Formula	Symmetry	Case	experiment	Functional	Remark	Result
K₃P (0001)	P6₃/mmc, No. 194	film thickness 15.2 Å	-	DFT (PBE)	-	calculated smallest direct gap 0.337 eV
CaBiS2F	P4/nmm	sheet, 1 layer	-	r2SCAN+D3(BJ)-ATM	-	mean electron mass 0.11 electron masses
FeSTe	Pmn2₁, No. 31	-	-	DFT (PBE)	-	mean electron mass 1.40 electron masses
CdMg₃Se₂Te₂	Cmm2, No. 35	-	-	PBE+D3(BJ)	-	hole mass (harmonic mean over directions) 0.326 m_e
C₂HfTa (110)	P4/mmm, No. 123	film thickness 9.0 Å	-	DFT (PBEsol)	-	work function 3.57 eV
Al2Cu	P-3m1	-	-	DFT (PBE)	-	lattice constant a 2.876 Å; lattice constant c 6.223 Å
GeN₄Si₂	Pm, No. 6	N-site Se (site 4 of 8), 1 in every 16 substituted	-	DFT (PBEsol)	-	lattice constant a 8.067 Å; lattice constant b 3.018 Å; lattice constant c 7.883 Å; mean distance from the doped site to its 3 nearest neighbours 2.282 Å; change in volume per atom 5.035 %
N₂TaW	Imm2, No. 44	-	-	DFT (r2SCAN)	-	density of states within about 0.4 eV of the Fermi level 0.355 states/eV per atom
scheelite-type BaO₄W	I4₁/a, No. 88	-	-	HSE06@PBE	-	calculated band gap 6.43 eV
AgAl₂NiRu (110)	I4mm, No. 107	film thickness 4.2 Å	-	DFT (PBE)	-	density of states within about 0.2 eV of the Fermi level 0.827 states/eV per atom
orthorhombic tridymite (SiO2)	C2221	(110) surface, 4.4 Å film	bulk SiO2 (P42/mnm): optical gap 8.75 eV (single crystal, 290 K, optical absorption threshold)	hybrid DFT (HSE06)	-	calculated smallest direct gap 7.236 eV
Hf₂KLaO₆	I4̄2m, No. 121	-	-	r2SCAN+D3(BJ)	-	energy of formation -3.57 eV per atom
AsLiMn	P4/nmm, No. 129	-	-	DFT (PBEsol)	not the ground state	energy of formation -0.28 eV per atom
Co₄Fe₃Ni₅	Pmm2, No. 25	-	-	PW91	-	density of states within about 0.4 eV of the Fermi level 0.868 states/eV per atom; spin polarisation near the Fermi level -43.07 %; largest spin moment on one atom 2.758 μB
As₂GaIn₂P	Imm2, No. 44	-	-	DFT (PBE)	-	density 5.025 g/cm³; mean distance to the nearest neighbour 2.512 Å; lattice constant a 4.197 Å; lattice constant b 12.67 Å; lattice constant c 5.970 Å; mean distance from Ga to its 4 nearest neighbours 2.475 Å
MgN₂Sn (112̄0)	P6̄m2, No. 187	film thickness 7.5 Å	-	DFT (PBE)	-	work function 4.61 eV
BiIn (100)	P4/nmm, No. 129	film thickness 4.9 Å	-	DFT (PBEsol)	doubtful	density of states within about 0.2 eV of the Fermi level 0.238 states/eV per atom
GeSc2Te4	-	Sb substituting for Ge in a sheet, 1 in 4	-	DFT (r2SCAN)	-	work function 4.64 eV
As₂CoMn (100)	Pmn2₁, No. 31	film thickness 5.2 Å	-	DFT-LDA	-	density of states within about 0.2 eV of the Fermi level 0.812 states/eV per atom; spin polarisation near the Fermi level -9.78 %; largest spin moment on one atom 3.318 μB
Cs9K3In2As6	Pm	-	-	DFT (PBE)	-	energy of formation -0.39 eV per atom
Pt (001)	-	film thickness 6.0 Å	-	DFT (PBE)	-	mean distance to the nearest neighbour 2.763 Å; distance between the film's outermost nuclei 3.849 Å; shortest distance between two atoms 2.763 Å
O₄RuZr	I4₁md, No. 109	-	-	SevenNet-0 (machine-learned potential)	-	energy of formation -2.10 eV per atom
beta-Ga₂O₃ (001)	-	film thickness 5.6 Å	Ga2O3 (C2/m): electron affinity 4 eV	rev-vdW-DF2	-	electron affinity 5.49 eV
PPbSe₃	P2₁/c, No. 14	Se-site I (site 1 of 3), 1 in every 24 substituted	undoped PPbSe3 (monoclinic, P21/c): band gap 1.88 eV (indirect)	DFT (PBEsol)	-	calculated widest gap near the Fermi level 0.853 eV; calculated gap between filled and empty levels 0.108 eV
Te	-	(101̄1)-oriented film, t ≈ 10 Å, outermost Te atoms replaced with S	-	DFT (PBE)	-	calculated smallest direct gap 0.567 eV
CdMg (110)	Pmma, No. 51	film thickness 8.2 Å	-	DFT-LDA	-	work function 4.01 eV
tetragonal OSn	-	ultrathin sheet, 3-layer	OSn (P4/nmm): optical gap 4.2 eV (nanostructure, 1 layer, electron energy-loss onset)	PBE+D3	-	calculated band gap 0.44 eV
InSe (010)	Pnnm, No. 58	film thickness 11.1 Å	-	PBE+D3(BJ)	doubtful: it includes the strain energy of another functional's geometry	surface energy 0.67 J/m²
CdI₄Pb	R3̄m, No. 166	Pb-site In, 1 in every 4 substituted	-	PBE+D3(BJ)	doubtful: the moment doesn't fit the electron count, so bands are partly filled on this k-mesh	net spin moment of the cell 0.778 μB; largest spin moment on one atom 0.225 μB
CdS₃Zn₂ (100)	I4̄m2, No. 119	film thickness 5.9 Å	-	HSE06@PBE	-	calculated band gap 2.99 eV
CaGe₂Pd₂	I4/mmm, No. 139	-	-	DFT (PBE)	-	density of states within about 0.4 eV of the Fermi level 0.530 states/eV per atom
LiNbO3-type LiO₃Ta (112̄0)	-	film thickness 7.8 Å	-	DFT (r2SCAN)	-	surface energy 1.54 J/m²